| Crystal | Symmetry | System | Functional | Remark | Result | measured |
|---|---|---|---|---|---|---|
| indium chromium vanadium sulfide InCr3V2S8 | Cm | - | DFT (r2SCAN) | the magnetic order is undecided | highest magnetic moment on any atom 2.75 μB; μ0M 0.32 T; absolute spin polarisation at the Fermi level 100 % | - |
| nickel manganese selenide NiMnSe2 | R3m | - | DFT (r2SCAN) | - | volumetric mass density 6.25 g/cm3; energy above the lowest-energy combination of other phases 119 meV/atom; energy of cohesion 3.75 eV/atom | - |
| SrCa2BN3 | P4/mmm | - | DFT (r2SCAN) | - | volumetric mass density 3.31 g/cm3; energy above the lowest-energy combination of other phases 44 meV/atom; energy of cohesion 4.96 eV/atom | - |
| scandium chromium iodide ScCrI6 | R3 | - | r²SCAN+rVV10 | - | net magnetization 0.38 μB/atom | - |
| cesium barium chromium fluoride Cs2Ba2Cr3F12 | C2/m | - | DFT (PBE) | - | calculated lowest direct bandgap 1.27 eV | - |
| Cs5Au2Bi intermetallic | C2/m | nonmagnetic calculation | DFT (PBE) | - | volumetric mass density 4.58 g/cm3; energy of cohesion 1.85 eV/atom | - |
| barium lanthanum bismuth oxide Ba2LaBiO6 | R-3 | - | hybrid DFT (HSE06) | - | calculated band gap 3.70 eV | Ba2LaBiO6 (phase not stated): optical gap 1.77 eV (powder, square-root (indirect-type) extrapolation, diffuse reflectance) |
| Hg4O2BrF | P-1 | - | r²SCAN+D4 | - | volumetric mass density 9.71 g/cm3; energy above the lowest-energy combination of other phases 35 meV/atom | - |
| samarium cadmium silicide Sm7Cd6Si2 | Cmmm | - | the Hubbard-I limit (on PBEsol, with multiplets scaled to measurement) | - | position of the empty 4f level relative to EF 0.64 eV; lanthanide valence in the Hubbard-I approximation 3 | - |
| ScNiAs | P-62m | - | DFT (r2SCAN) | - | shear modulus 70.1 GPa; Young's modulus of elasticity 179 GPa | - |
| BeB2S4 | P-42m | - | HSEsol | - | ΔEf -0.64 eV/atom | - |
| U5Si2B4 | Immm | - | DFT (r2SCAN) | - | net magnetization 0.68 μB/atom | - |
| Si2H6Te | Pnn2 | - | r²SCAN+D4 | - | net magnetization 0.00 μB/atom | - |
| cesium lithium ruthenium oxide Cs2LiRuO4 | Cmc21 | - | DFT (r2SCAN) | - | calculated band gap 0.66 eV | - |
| Zr3Ru | Pm-3n | - | DFT (PBE) | - | net magnetization 0.00 μB/atom | - |
| LiClO4·3H2O | P63mc | - | r²SCAN+D4 | - | ΔEf -0.93 eV/atom | formation enthalpy -1298 kJ/mol for LiClO4(H2O)3 (hexagonal) |